MgGePAs (I212121) was studied in DFT (r2SCAN), where its effective mass of electrons equals 0.40 m_0.
Ag2Cu (I4/mmm) was studied in TM, where its density of states within about 0.2 eV of the Fermi energy equals 0.283 states/eV per atom and its avg. Fermi velocity vF equals 10.46 10⁵ m/s.
Mn2InGa (P4/mmm) was studied in AM05, where its calculated band-gap energy equals 0.0 eV.
KLaO2 (P63/mmc) was studied in DFT (r2SCAN), where its mass density equals 4.670 g/cm^3, its mean nearest-neighbour distance equals 2.563 Å, its a equals 3.706 Å, its cell parameter along the c axis equals 12.55 Å and its ⟨dNN⟩ (La site, 6-fold coordination) equals 2.457 Å. In experiments on KLaO2 (α-NaFeO2 type, R-3m), the density is 4.72 g/cm³ (X-ray density).
Within DFT (r2SCAN), Na2LiH2At (I4/mmm) is found to have a static dielectric constant ε0 of 13.
Within r²SCAN+D3(BJ)-ATM+SOC, Ba2SrIn2As4 (C2/m) (remark: doubtful: it includes the strain energy of another functional's geometry) is found to have a formation enthalpy of -1.1 eV/atom.
Within PET-MAD-S 1.6+D3(BJ) (machine-learned potential), KLiSnS2 (C2/m) (remark: without LO-TO splitting) is found to have a highest Γ-point phonon frequency of 465 1/cm.
Within hybrid DFT (HSE06), rhombohedral lanthanum cobalt oxide is found to have a formation enthalpy of -2.5 eV/atom. Experimentally, it has a formation enthalpy of -1232 kJ/mol (powder, 298.15 K, acid solution calorimetry).
Within HSE06+D3(BJ), MgNbVO2F8 (Cm) is found to have a lowest ω_opt(Γ) (< 0 if imaginary) of 50.32 1/cm.
Within DFT (r2SCAN), Sc3As2S (P-3m1) is found to have a volume of 20 Å³/atom.
Within hybrid DFT (HSE06), Pd7In (I4/mmm) (+3% axial strain along [100] at fixed cross-section) (remark: without LO-TO splitting) is found to have a highest Γ-point phonon frequency of 194 1/cm.
Within DFT (r2SCAN), Cs2SeI4 (I4/mmm) ((001) in-plane biaxial strain of +1.5%) is found to have a volume of 54 Å³/atom.